Q: What does r²SCAN give for HfMnFe4 (F-43m, No. 216)?
A: The mean atomic volume is 13 A^3/atom.

Q: What does r²SCAN+rVV10 give for Y3BiO4I4 (P4mm, No. 99)?
A: The shear modulus of elasticity is 24.7 GPa and the E is 60.5 GPa.

Task: estimate the HSE06 result for MgBe2O3 (Cmc21).
Answer: computed minimum vertical gap between the valence and conduction bands 7.21 eV

Q: What does r²SCAN give for RbMn2SbS (I4mm)?
A: The mean atomic volume is 26 A^3/atom.

Q: What does r²SCAN give for La2Co3 (P-3m1, No. 164)?
A: The formation energy is 0.0 eV per atom.

Task: estimate the r²SCAN+rVV10 result for Li2ZnSiS4 (Pc, No. 7) (gap: HSE06, wavelength: 1030, thickness: 500).
Answer: computed EP at the smallest direct gap 0.00 eV

Q: What does r²SCAN+D4 give for (PCl3)(P4O9) (R3, No. 146)?
A: The formation energy is -1.7 eV per atom.

Task: estimate the r²SCAN result for Mg2NiRu3Sb2 (P-4m2).
Answer: computed energy gap 0.0 eV

Q: What does r²SCAN+U+rVV10 give for VTcCl6 (P-31c)?
A: The net magnetic moment μ is 0.0 μ_B/atom.

Q: What does r²SCAN give for LuThN2 (I4_1/amd, No. 141)?
A: The D_calc is 11.71 g/cm^3, the ΔE vs. competing phases is 93 meV per atom, the cohesive energy per atom is 6.77 eV per atom and the total DOS at the Fermi energy is 0.26 per eV per atom.

Q: What does r²SCAN+U give for chromium trifluoride (Pm-3m, No. 221)?
A: The D_calc is 3.27 g/cm^3 and the ΔE vs. competing phases is 34 meV per atom.
As measured, CrF3 (rhombohedral, R-3c) has a density of 3.8 g/cm³.

Task: estimate the r²SCAN+U result for Mg4Ni3O8 (I4/mmm).
Answer: mean atomic volume 10 A^3/atom

Q: What does r²SCAN give for La2O2(CN2) (P-3m1)?
A: The mean atomic volume is 17 A^3/atom.

Q: What does HSE06 give for Fe2O3 (Pna21)?
A: The formation energy is -1.7 eV per atom.
Experimentally, it has a formation enthalpy of -797.9 kJ/mol (acid solution calorimetry).

Q: What does r²SCAN+U give for LiCrTcO4 (Cmc2_1, No. 36)?
A: The D_calc is 5.12 g/cm^3 and the ΔE vs. competing phases is 12 meV per atom.

Task: estimate the LDA result for strontium iodide (C2/m, No. 12).
Answer: D_calc 3.65 g/cm^3
When SrI2 (Pbca) is measured, the density is 4549 kg/m³ (298 K).

Q: What does r²SCAN+rVV10 give for TlCdCl3 (Pnma)?
A: The net magnetic moment μ is 0.0 μ_B/atom.

Q: What does r²SCAN give for LiHfCuP2 (P3m1, No. 156)?
A: The bulk modulus B is 104 GPa.

Q: What does r²SCAN give for CsLuZnS3 (Cmcm, No. 63)?
A: The D_calc is 4.90 g/cm^3, the ΔE vs. competing phases is -31 meV per atom and the cohesive energy per atom is 4.31 eV per atom.

Q: What does HSE06 give for cesium sodium indium chloride (Fm-3m, No. 225)?
A: The computed energy gap is 4.6 eV.
Experimentally, it has an optical gap of 4.9 eV (powder, UV-vis absorption).

Q: What does r²SCAN give for HfAuAl (Pnma, No. 62)?
A: The D_calc is 12.39 g/cm^3, the ΔE vs. competing phases is 28 meV per atom, the cohesive energy per atom is 5.05 eV per atom and the total DOS at the Fermi energy is 0.42 per eV per atom.

Q: What does r²SCAN give for MgPd2Ga (Fm-3m)?
A: The mean atomic volume is 15 A^3/atom.

Q: What does r²SCAN+rVV10 give for ilmenite-type sodium manganese trichloride?
A: The D_calc is 2.70 g/cm^3, the ΔE vs. competing phases is 5 meV per atom and the cohesive energy per atom is 3.56 eV per atom.
In experiments on it, the density is 2.62 g/cm³ (ilmenite type, 293 K, immersion in toluene).

Q: What does r²SCAN give for Sm2Mg3In (R-3m, No. 166) (remark: 4f moments left out)?
A: The net magnetic moment μ is 0.0 μ_B/atom.

Task: estimate the r²SCAN+rVV10 result for CdVBr6 (C2, No. 5).
Answer: computed energy gap 0.3 eV

Q: What does r²SCAN give for Rb2SiF6 (P-3m1)?
A: The mean atomic volume is 15 A^3/atom.

Q: What does r²SCAN+U give for manganese monoxide (P-43m, No. 215)?
A: The mean atomic volume is 17 A^3/atom.
In the lab, MnO (Fm-3m) shows a volume of 10.99 Å³/atom (diffraction).

Q: What does r²SCAN give for IrZnGe (P4/nmm, No. 129) (no spin)?
A: The mean atomic volume is 16 A^3/atom.

Q: What does r²SCAN give for Co2Ga2Se2S3 (C2, No. 5)?
A: The max. AM spin splitting is 0.47 eV, the average altermagnetic (AM) splitting of opposite-spin bands is 0.067 eV and the E(lowest non-altermagnetic order) − E(lowest altermagnetic order) is 7.4 meV per magnetic atom.

Q: What does r²SCAN+rVV10 give for Cs3PtH (Pm-3m)?
A: The formation energy is -0.1 eV per atom.

Q: What does r²SCAN+U give for LiV3O4 (Pmmm, No. 47)?
A: The max. atomic moment is 1.95 μB, the saturation magnetisation μ_0M_s is 0.00 T, the abs(P(EF)) is 0.0 % and the E(lowest non-FM order) − E(FM) is -224 meV per magnetic atom.

Task: estimate the r²SCAN result for TiMnFe (Cmcm, No. 63) (no spin).
Answer: D_calc 7.23 g/cm^3, cohesive energy per atom 4.13 eV per atom and total DOS at the Fermi energy 1.452 per eV per atom